DFT results

At the GW (G₀W₀@PBE) level, GaAl3N4 (space group P3m1) (uniaxially strained by +1.6% along [0001]) shows a calculated smallest valence-to-conduction band gap at the same k-point of 4.644 eV. Experimentally, Al0.75Ga0.25N (alloy, wurtzite, P63mc) has a band gap of 5.25 eV (film, 300 K, deep-UV photoluminescence).

At the DFT (PBEsol) level, YGa2Al3N6 (space group Cm) shows a directionally averaged hole effective mass (harmonic mean) of 1.481 m0.

At the optB88-vdW level, TaMoSe2Te2 (space group P-6m2) (uniaxially strained by +2.4% along [1-100]) shows a cell volume per atom of 25 Å³ per atom.

According to DFT (PBE), Sr2HfTaO6 (space group P4/mcc) has a mass density of 7.674 g/cm3, a ⟨dNN⟩ of 2.170 Å, an a-axis length of 5.752 Å, a unit cell dimension c of 8.249 Å and an avg. NN distance at the Ta site (6 neighbors) of 2.044 Å.

According to DFT (PBE), CaZn5 (space group F-43m) (remark: doubtful) has a density of states at the Fermi level of 0.382 states/eV per atom.

At the r2SCAN meta-GGA level, AlCu (space group P-6m2) (-1% uniaxial strain along [1-100]) shows an average DOS within approximately ±0.2 eV of the Fermi level of 0.217 states/eV per atom, a Fermi velocity averaged over the Fermi surface of 8.486 10⁵ m/s, an E(ε) − E(0) of 0.477 meV/atom and a uniaxial stress (tension positive) of -1.298 GPa.

According to r2SCAN meta-GGA, lithium bismuthate (space group R-3) has a lowest optical-branch frequency at the BZ center (negative for an imaginary mode) of 90.77 cm⁻¹.

According to DFT (PBE), zircon-type gadolinium orthovanadate ((110) in-plane biaxial strain of +2%) has a cell volume per atom of 14 Å³ per atom. In experiments on unstrained GdVO4 (I41/amd), the volume is 13.63 Å³/atom (diffraction).

At the DFT (PBE) level, Sn2C3Si3 (space group P3m1) shows a ΔEf of 0.6 eV atom⁻¹.

According to GW (G₀W₀@LDA), InGaAlP3 (space group P3m1) (+1% biaxial strain in the (0001) plane) has a calculated bandgap energy of 1.8 eV.

According to PBE+U, Cs2CrOF4 (space group Cmcm) has a ΔEf of -2.7 eV atom⁻¹.

According to rSCAN, cubic BaTiO3 (space group Pm-3m) has a calculated smallest valence-to-conduction band gap at the same k-point of 2.400 eV. As measured, BaTiO3 (Pm-3m) has a band gap of 3.41 eV (thermal gap from high-temperature equilibrium conductivity (above 600 C), conductivity minimum vs PO2).

According to EAM (force field), Cu3Al5 (space group Pm) (uniaxially strained by +2% along [100]) has an E(ε) − E(0) of 1.758 meV/atom and a uniaxial stress (tension positive) of 1.881 GPa.

According to r2SCAN meta-GGA, high quartz (silicon(IV) oxide) has an a-axis length of 5.059 Å, a unit cell dimension c of 5.541 Å, a mass density of 2.437 g/cm3 and a ⟨dNN⟩ of 1.608 Å. Experiment gives SiO2 (P6222) a = 5.01, c = 5.446 Å (β-quartz) and a density of 2.533 g/cm³ (β-quartz).

At the DFT (PBEsol) level, TiCrRu2N2 (space group P4mm) shows an average DOS within approximately ±0.2 eV of the Fermi level of 1.230 states/eV per atom.

At the DFT (PBEsol) level, Mn7Co (space group Cmmm) shows a magnetization M of 1.2 μB/atom.

According to RPBE, rock-salt scandium monobismuthide (space group Fm-3m) (uniaxially strained by +1% along [111]) has a lowest optical-branch frequency at the BZ center (negative for an imaginary mode) of 171.4 cm⁻¹.

At the MACE-MPA-0+D3(BJ) (machine-learned potential) level, KTiHf2O6 (space group Amm2) shows a ΔEf of -3.1 eV atom⁻¹.

At the DFT (PBEsol) level, LiBO2 (space group I-42d) (-1.5% uniaxial strain along [001], other dimensions held) (remark: doubtful: the pseudopotential, basis or grid may have caused an error) shows a static k value of 8.

According to DFT (PBE), B2 CoFe has a magnetization M of 2.3 μB/atom. Experimentally, it has a saturation moment per atom of 2.42 μB (magnetization).

According to LDA+SOC, Zn2GeSe3 (space group P3m1) has a conduction-band effective mass of 0.53 m0.

According to DFT (PBE), InGaNAs (space group R3m) (pressurized to 8 GPa) has an average DOS within approximately ±0.2 eV of the Fermi level of 0.093 states/eV per atom.

At the HSE06 hybrid DFT level, Ge4SSe2Te (space group Pm) shows a calculated bandgap energy of 1.1 eV.

According to revPBE, Li2TaNbO6 (space group R3) (pressurized to 10 GPa) (remark: doubtful) has a conduction-band effective mass of 3.44 m0.